DFT results

We ran optB86b-vdW on InC2N3 (Pm) and found that its theoretical band gap is 1.64 eV.

Measurements on Hf3N4 (I-43d) find a band gap of 1.8 eV (at an unstated temperature, by x-ray absorption and emission). When cubic trihafnium tetranitride is calculated with HSE06, the theoretical band gap is 1.95 eV.

When ZnSe7 (C2) is calculated with r2SCAN+rVV10, the theoretical band gap is 1.30 eV.

When PbHgNa2 (Cmcm) is calculated with r2SCAN, the theoretical band gap is 0.00 eV.

When AuKI3 (C2/m) is calculated with HSE06, the theoretical band gap is 1.02 eV.

We ran HSE06 on ThRb2Cs3P3 (C2/m) and found that its theoretical band gap is 1.69 eV.

When Sr2TiO4 (I4/mmm) is measured, the band gap is 3.25 eV (powder, photoelectrochemical photocurrent spectrum). We ran DD-r2SCANH with spin-orbit coupling on Sr2TiO4 (distrontium titanate) (P4/mmm) and found that its theoretical band gap is 4.24 eV.

In experiments on Rb2TeCl6 (Fm-3m), the optical gap is 2.38 eV (300 K, diffuse reflectance). We ran evGW0 on vacancy-ordered double perovskite Rb2TeCl6 (Fm-3m) and found that its theoretical band gap is 4.51 eV.

When LiI3 (C2) is calculated with HSE06, the theoretical band gap is 1.70 eV.

When SrBaNH (P63mc) is calculated with r2SCAN+rVV10, the theoretical band gap is 2.14 eV.

When K3Cd2ZnSb3 (P-62m) is calculated with HSE06, the theoretical band gap is 0.78 eV.

We ran r2SCAN on SnF2 (I4mm) and found that its theoretical band gap is 3.52 eV.